Zn4SSe3 (P3m1, no. 156) by GGA-PBEsol => enthalpy of formation -0.69 eV atom⁻¹
C12H14Cl2N2O8 (P-1, no. 2) by rVV10 => calculated smallest direct gap 3.154 eV
zinc blende magnesium telluride, pressurized to 3 GPa by HSE => volume 31.4 Å³ per atom; vs expt.: MgTe (P63mc) at ambient pressure: volume = 33.00 Å³/atom (diffraction)
Hf3Au5 (P4/mmm) by SevenNet-0 (machine-learned potential) => elastic stiffness coefficient c44 24.79 GPa, ν_VRH 0.450, polycrystalline longitudinal sound velocity 3.236 km s⁻¹, transverse elastic wave velocity in the polycrystal 0.974 km s⁻¹, θD from the mean sound velocity 123.8 K
Sn3NiEu (I4mm, no. 107), (001)-plane biaxial strain: +1.6% by GGA-PBEsol => a 4.745 Å, cell length c 10.46 Å, crystallographic density Dx 7.991 g/cm³, avg. NN distance rNN 2.668 Å, minimum distance from Sn to its nearest neighbors 2.439 Å, longest Sn–X distance (X = first-shell neighbor) 2.525 Å
AlAg7 (Pmmm, no. 47) by PET-OMAD-S (machine-learned potential) => enthalpy of formation -0.03 eV atom⁻¹
Pd2ZrSb (P63/mmc, no. 194) by GGA-PBEsol => elastic stiffness coefficient c33 210.6 GPa, elastic stiffness coefficient c44 45.91 GPa, ν_VRH 0.371, polycrystalline longitudinal sound velocity 4.710 km s⁻¹, transverse elastic wave velocity in the polycrystal 2.130 km s⁻¹, θD from the mean sound velocity 271.6 K
SnKH (P21/m, no. 11) by BEEF-vdW => enthalpy of formation -0.20 eV atom⁻¹